{"formula": "rock salt tin arsenide", "sg": "Fm-3m, #225", "xc": "r2SCAN", "mean atomic volume [A^3/atom]": 23.8}
{"formula": "Ag2S", "sg": "Cmcm", "xc": "HSEsol", "mean atomic volume [A^3/atom]": 20.5, "expt.": "Ag2S (P21/c): volume = 18.93 Å³/atom (diffraction)"}
{"formula": "trimanganese tetraoxide", "sg": "I41/amd, #141", "xc": "r²SCANh", "mean atomic volume [A^3/atom]": 11.1, "expt.": "volume = 11.22 Å³/atom (diffraction)"}
{"formula": "tantalum osmium antimonide (TaOsSb)", "sg": "F-43m, #216", "xc": "r2SCAN", "mean atomic volume [A^3/atom]": 19.8}
{"formula": "Cu2ZnSnTe2S2", "sg": "C2, #5", "xc": "HSE06", "mean atomic volume [A^3/atom]": 24.2}
{"formula": "InSiTe3", "sg": "P-31m, #162", "xc": "r²SCAN+rVV10", "mean atomic volume [A^3/atom]": 31.3}
{"formula": "A15 Ta3Au", "sg": "Pm-3n", "xc": "r2SCAN", "mean atomic volume [A^3/atom]": 17.7, "expt.": "volume = 17.78 Å³/atom (diffraction)"}
{"formula": "AgCuSe3", "sg": "C2/c", "xc": "r2SCAN", "mean atomic volume [A^3/atom]": 22.6}
{"formula": "yttrium tin telluride (Y5SnTe4)", "sg": "I4/m, #87", "xc": "r²SCAN+rVV10", "mean atomic volume [A^3/atom]": 29.2}
{"formula": "rubidium gadolinium bromide (Rb3GdBr6)", "sg": "C2, #5", "xc": "r2SCAN", "mean atomic volume [A^3/atom]": 45.9}
{"formula": "rubidium cadmium tin oxide (Rb2CdSnO4)", "sg": "I-4, #82", "xc": "r2SCAN", "mean atomic volume [A^3/atom]": 19.4}
{"formula": "HgZnS2", "sg": "P-4m2", "xc": "HSE06+D3", "mean atomic volume [A^3/atom]": 21.9}
{"formula": "lanthanum bismuth oxide (La4Bi2O9)", "sg": "P1, #1", "xc": "HSE06", "mean atomic volume [A^3/atom]": 19.9}
{"formula": "Bi3Te2S", "sg": "P-3m1, #164", "xc": "vdW-DF-cx", "mean atomic volume [A^3/atom]": 31.4}
{"formula": "intermetallic BaSn2", "sg": "P-3m1, #164", "xc": "rev-vdW-DF2", "mean atomic volume [A^3/atom]": 35.4, "expt.": "volume = 34.65 Å³/atom (293 K, diffraction)"}
{"formula": "Ta2BC", "sg": "Cmcm", "xc": "r2SCAN", "mean atomic volume [A^3/atom]": 11.3}